Calculated properties

| Formula | Symmetry | Theory | Result | observed |
|---|---|---|---|---|
| Na2WO4 | Fd-3m, #227 | PBE0 | total (electronic + ionic) dielectric constant 6.1 | static permittivity = 5.6 (ceramic, microwave frequency) |
| chalcopyrite CuGaS2 | I-42d, #122 | r2SCAN0 | volume per atom 18.6 Å³/atom | volume = 18.75 Å³/atom (diffraction) |
| L12 ZrRh3 | - | LAK | isotropic modulus of rigidity 103 GPa; isotropic Young's modulus 264 GPa; isotropic Poisson's ratio 0.275; single-crystal elastic constant C11 291 GPa; single-crystal elastic constant C12 147 GPa; single-crystal elastic constant C13 147 GPa | - |
| MnAl2O4 spinel | - | revTPSS | compression modulus 190 GPa | bulk modulus = 200 GPa (single crystal, Brillouin scattering) |